Computed values

1. Ba2Mn2Sb2O [P63/mmc]: HSE06 theoretical least direct gap 1.62 eV, theoretical band gap with spin-orbit coupling 1.29 eV; vs experiment: band gap = 0.61 eV (single crystal, transport gap)
2. tetragonal CsAuO [I4/mmm]: r2SCAN+rVV10 theoretical least direct gap 1.55 eV
3. hexagonal SrHF [P6̄2m]: HSE06 theoretical least direct gap 4.91 eV
4. AgBiBr4 [P2/c]: r2SCAN+rVV10 theoretical least direct gap 2.32 eV